First-principles data

When SiO2 (P3121) is measured, the formation enthalpy is -910.9 kJ/mol (298 K, Kubaschewski thermochemical tables). At the PBEsol+D3 level, beta-cristobalite SiO$_2$ [I$\bar{4}$2d, no. 122] (remark: doubtful: it relaxed to a cell whose proportions differ from the given one's by over 8%) shows a formation energy per atom of -2.8 eV per atom.

According to PBEsol+D3(BJ), the cesium sodium aluminum bromide Cs$_2$NaAlBr$_6$ [Fm$\bar{3}$m, no. 225] (remark: doubtful: it includes the strain energy of another functional's geometry) has a formation energy per atom of -1.8 eV per atom.

According to PET-OMat-S (machine-learned potential), the Zr-Cu-Al compound ZrCuAl$_2$ [P4/mmm, no. 123] has a formation energy per atom of -0.4 eV per atom.

At the MACE-MPA-0 (machine-learned potential) level, Hf3NbN4 [Pmmm] shows a formation energy per atom of -1.6 eV per atom.

At the SevenNet-l3i5 (machine-learned potential) level, In$_3$B$_3$As$_2$Sb$_4$ [P3m1, no. 156] shows a formation energy per atom of 0.3 eV per atom.

According to r²SCAN, the Sc-Ni-Al compound ScNi$_4$Al [Cmmm, no. 65] has a formation energy per atom of -0.5 eV per atom.

According to PBEsol, Na2SiN2 [C2/m] (remark: doubtful: it relaxed to a cell whose proportions differ from the given one's by over 8%) has a formation energy per atom of -0.1 eV per atom.

According to OFR2, the indium gallium aluminum antimonide InGa$_3$Al$_2$Sb$_6$ [P3m1, no. 156] has a formation energy per atom of -0.2 eV per atom.

According to PBEsol, the titanium oxide Ti$_3$O [R$\bar{3}$c, no. 167] has a formation energy per atom of -1.5 eV per atom.

According to RPA@r²SCAN, the Mn-Fe-Ru compound MnFe$_2$Ru [I4/mmm, no. 139] (remark: doubtful: it includes the strain energy of another functional's geometry) has a formation energy per atom of 0.2 eV per atom.

At the r²SCAN+SOC level, Hg2Zn3S2Te3 [Imm2] shows a formation energy per atom of -0.5 eV per atom.

According to MS-PBEl, the barium tungsten fluoride BaWF$_6$ [Fm$\bar{3}$m, no. 225] has a formation energy per atom of -2.7 eV per atom.

According to r²SCAN+rVV10, the barium lead hafnium oxide BaPbHf$_2$O$_6$ [Imm2, no. 44] has a formation energy per atom of -3.3 eV per atom.

At the HSE06 level, BaCaZn2Sn2 [P-3m1] shows a formation energy per atom of -0.6 eV per atom.

At the LDA level, LaInS2 [R-3m] (remark: doubtful: it includes the strain energy of another functional's geometry) shows a formation energy per atom of -1.4 eV per atom.

According to r²SCAN, Ba$_6$Te$_2$S$_3$Se [C2, no. 5] has a formation energy per atom of -2.3 eV per atom.